First-principles data

| compound | space group | system | method | remark | result | observed |
|---|---|---|---|---|---|---|
| ordered In0.5Ga0.5S | P-6m2 | - | PBE+D3(BJ) | - | average volume per atom 23.8 A^3/atom | - |
| WCrGe2Si2 | Amm2 | (100) plane strained biaxially by +2% | MACE-MPA-0 (machine-learned potential) | - | average volume per atom 14.3 A^3/atom | - |
| SnZrO3 | Pm-3m | lattice parameters set to PbZrO3 values | HSE06@PBE | - | calculated direct gap E_g,dir 2.749 eV | - |
| cobalt monophosphide | P-6m2 | - | DFT (PBEsol) | - | average volume per atom 11.7 A^3/atom | CoP (Pnma): volume 11.66 Å³/atom (diffraction) |
| BiSbTe3 | Cm | Cm order with 41% unlike pairs | LAK | doubtful: it includes the strain energy of another functional's geometry | E_form -0.05 eV per atom | - |
| L12 MnPt3 | - | - | DFT (LDA) | - | net magnetization 1.02 Bohr magnetons per atom | saturation moment per atom 1.03 μB (Cu3Au type, 77 K) |
| TaNb3O8 | Pmmm | - | revTPSS | - | density of electronic states g(E) within roughly 0.4 eV on either side of the Fermi level 0.456 states/eV per atom | - |
| NbWAlC | P-6m2 | under 8 GPa | DFT (PBEsol) | - | unit cell dimension a 3.003 Å; cell parameter along the c axis 13.50 Å; D_calc 9.943 g/cm3; average distance from each atom to its closest neighbor 2.277 Å; average Nb-site bond length (3 nearest neighbors) 2.148 Å | - |
| Li2Co3Ni3C2 | P-4m2 | lattice parameters set to Mg2Co3Ni3C2 values | DFT (PBEsol) | - | net magnetization 0.13 Bohr magnetons per atom | - |
| HgSO4 | Pmn21 | - | DFT (PBE) | doubtful | average distance from each atom to its closest neighbor 1.612 Å; unit cell dimension a 6.543 Å; lattice parameter b 5.049 Å; cell parameter along the c axis 5.076 Å; average Hg-site bond length (6 nearest neighbors) 2.531 Å | a = 6.581, b = 4.785, c = 4.821 Å (diffraction, on the paper's own axes) |
| lead titanate | R3m | - | SevenNet-l3i5+D3(BJ) (machine-learned potential) | - | average volume per atom 12.6 A^3/atom | PbTiO3 (P4mm): volume 12.63 Å³/atom (diffraction) |
| HfSnSe4 | - | 2D sheet, biaxial in-plane strain ε = -0.5% | DFT (PBEsol) | - | strain-induced change in total energy 0.596 meV per atom; average in-plane stress σ_2D (+ tensile, − compressive) -0.406 N/m | - |
| Fe2PdNiB2 | Cm | sheared by +2.25% between the [100] and [010] axes | PET-OMat-S (machine-learned potential) | - | strain-induced change in total energy 1.012 meV per atom; tangential stress 1.494 GPa | - |
| IrNiSi4 | R-3m | - | DFT (PBEsol) | - | average volume per atom 14.2 A^3/atom | - |
| TiWO5 | Pmn21 | - | DFT (PBE) | - | average volume per atom 13.5 A^3/atom | - |
| BiNbSe4 | Cmmm | - | DFT (PBE) | - | E_form -0.33 eV per atom | - |
| GeSi3 | Fmm2 | +1% biaxial strain in the (100) plane | GFN1-xTB (tight binding) | - | average volume per atom 24.0 A^3/atom | - |
| Mn2PtNi9 | P4/mmm | - | DFT (PBE) | - | average volume per atom 11.7 A^3/atom | - |
| ordered Mg0.75Cd0.25O | Pm-3m | - | DFT (PBEsol) | - | average volume per atom 10.6 A^3/atom | - |
| TlInV2O8 | P-1 | - | PBE+U | - | average volume per atom 14.9 A^3/atom | - |
| Ga2AlSb2As | P3m1 | - | DFT (PBE) | - | D_calc 4.816 g/cm3; average distance from each atom to its closest neighbor 2.586 Å; unit cell dimension a 4.289 Å; cell parameter along the c axis 20.99 Å; average Sb-site bond length (4 nearest neighbors) 2.660 Å | - |
| NbWHf2Ge8 | Pmmm | - | DFT (PBEsol) | - | D_calc 10.28 g/cm3; average distance from each atom to its closest neighbor 2.758 Å; unit cell dimension a 3.356 Å; lattice parameter b 6.733 Å; cell parameter along the c axis 8.688 Å; average Hf-site bond length (10 nearest neighbors) 2.873 Å | - |
| fluorite CdF2 | Fm-3m | +2% biaxial strain in the (111) plane | DFT (PBE) | - | lowest optical phonon frequency at Γ (imaginary shown as negative) 175.5 cm⁻¹; ⟨ε_∞⟩ 2.820; orientationally averaged refractive index in the long-wavelength limit 1.679; extraordinary minus ordinary refractive index 0.006 | unstrained CdF2 (Fm-3m): electronic permittivity 2.4, refractive index 1.53 (at 5500 nm) |
| bismuth chloride | - | 2D sheet, uniaxial strain of +0.8% in the sheet plane, transverse to the shortest primitive vector | revPBE | - | electron effective mass 0.84 m₀ | - |